- HfCuNiAl [F-43m]: MS-PBEl density of states within about 0.2 eV of the Fermi level 0.431 states/eV per atom, mean Fermi velocity 4.319 10⁵ m/s
- In2Ga2AlP5 [R3m]: BEEF-vdW hole mass (harmonic mean over directions) 0.210 m_e
- CaSc2PdPt [Cmcm]: MVS density of states within about 0.2 eV of the Fermi level 0.660 states/eV per atom
- Sn₄CdS₅ [I4]: hybrid DFT (HSE06) computed band gap 0.51 eV
- NaLu2NbO6 [R3]: HSE03+SOC bulk modulus 109 GPa
- marcasite-type nickel diselenide: DFT (LDA) energy of formation -0.26 eV/atom; vs experiment: NiSe2 (Pa-3): formation enthalpy = -109 kJ/mol (give or take 0.044, at 298 K)
- RuYPO [P4/nmm]: DFT (r2SCAN) phonon-limited resistivity at 300 K 47.8 μΩ cm
- Zn₆MgO₇ [Imm2]: hybrid DFT (HSE06) computed band gap 2.65 eV
- CoKO₂ [P4/nmm], +1% biaxial strain in the (001) plane: PET-OMat-S (machine-learned potential) (remark: not the ground state) energy relative to the unstrained cell 1.527 meV/atom, mean in-plane stress, positive in tension 1.683 GPa
- HgBe₃S₂Se₂ [Fmm2]: DFT (r2SCAN) mean distance from Hg to its 4 nearest neighbours 2.551 Å
- Na2MgZrSe4 [P2/m]: DFT-PBEsol transverse speed of sound in a polycrystal 2.451 km/s, elastic Debye temperature 286.5 K
- Al5P3Sb2 [R3m]: PET-OMAD-S (machine-learned potential) (remark: without LO-TO splitting) top optical phonon 421 cm-1
- Ga₂ZnPd₄Sc [P4/mmm]: OFR2 energy of formation -0.69 eV/atom
- Mo₂SiGe [Amm2]: hybrid DFT (HSE06) (remark: doubtful: it includes the strain energy of another functional's geometry) energy of formation -0.14 eV/atom
- AuPtLaZn [R3m], on the lattice of MgLaPtAu: HSE12s density of states within about 0.2 eV of the Fermi level 0.384 states/eV per atom, mean Fermi velocity 7.128 10⁵ m/s
- germanium(II) selenide (GeSe) [R3̄m], +1.2% shear strain between [1-100] and [11-20]: DFT (LDA) lowest optical phonon at the zone centre (negative if imaginary) 69.89 cm⁻¹
- InRh₂Ba [R3̄m]: PET-OMAD-S (machine-learned potential) energy of formation -0.27 eV/atom
- Al₄GaInP₂As₄ [Cm], +3% biaxial strain in the (100) plane, other dimensions held: DFT-PBEsol (remark: doubtful) static permittivity 13.3
- GaTaOCl₄ [C2]: rVV10 mean electron mass 1.04 m_e
- CoNbSi [F4̄3m], on the lattice of VCoSi: AM05 net moment 0.00 μB/atom
- CuRh₂Si [Fm3̄m]: DFT (r2SCAN) computed band gap 0.00 eV
- SbAsBi₆ [R3m]: BLYP+D3(BJ)+SOC (remark: without LO-TO splitting) top optical phonon 148 cm-1
- zinc-blende indium monoantimonide [F4̄3m], at 2 GPa: DFT (r2SCAN) mean lattice thermal conductivity at 300 K 17.11 W/(m K), mean lattice thermal conductivity at 300 K with a single isotope of each element 17.26 W/(m K); vs experiment: InSb (F-43m): thermal conductivity = 0.16 W/(cm K), or 16 W/(m K) (300 K, lattice part, n-type)
- B₃N₂P [I4̄m2], at 5 GPa: DFT-PBEsol volume 7.5 Å³/atom
- Pt₄MoW [P4/mmm], +1.6% uniaxial strain along [001]: DFT (r2SCAN) (remark: doubtful) energy relative to the unstrained cell 3.570 meV/atom
- WAlO4 [C2/m], +2% biaxial strain in the (001) plane, other dimensions held: DFT-PBEsol computed smallest direct gap 1.115 eV
- TaRuC [P-62m]: LAK density of states within about 0.2 eV of the Fermi level 0.494 states/eV per atom
- SnGe₂N₄ [Imma], +0.5% biaxial strain in the (010) plane: DFT (r2SCAN) volume 11.1 Å³/atom
- Mg₃HgS₂Te₂ [R3m]: DFT (r2SCAN) (remark: without LO-TO splitting) top optical phonon 366 cm-1
- V₃C₄ [Immm]: DFT (r2SCAN) computed band gap 0.00 eV
- Al₂B₂AsP₃ [Pm]: r2SCAN+D3(BJ)+SOC volume 16.1 Å³/atom
- Hf3NbAl2 [P-3m1]: DFT (r2SCAN) volume 19.1 Å³/atom